DFT results

Task: estimate the PBEsol result for rock-salt niobium monocarbide (space group Fm-3m).
Answer: G 217 GPa and tensile modulus 532 GPa
When NbC (Fm-3m) is measured, the shear modulus is 167 GPa (average shear modulus) and the Young's modulus is 429 GPa (polycrystal, 300 K, nanoindentation).

Task: estimate the r²SCAN result for CrB-type YCo.
Answer: G 31 GPa and tensile modulus 80 GPa

Task: estimate the r²SCAN result for Mn15Ni16Ag (space group Fm-3m).
Answer: G 79 GPa and tensile modulus 203 GPa

Q: What does r²SCAN give for K2CuVSe4 (space group Fddd)?
A: The G is 11 GPa and the tensile modulus is 27 GPa.

Task: estimate the r2SCAN+rVV10 result for Cu16Hg7OsSi8Te24S8 (space group Cm).
Answer: G 25 GPa and tensile modulus 65 GPa

Task: estimate the r²SCAN result for Th2CH2 (space group P-3m1).
Answer: G 58 GPa and tensile modulus 150 GPa

Task: estimate the r2SCAN+rVV10 result for NaCaBi (space group P4/nmm).
Answer: G 5 GPa and tensile modulus 13 GPa

Task: estimate the r2SCAN+rVV10 result for KYTe2 (space group R-3m).
Answer: G 20 GPa and tensile modulus 51 GPa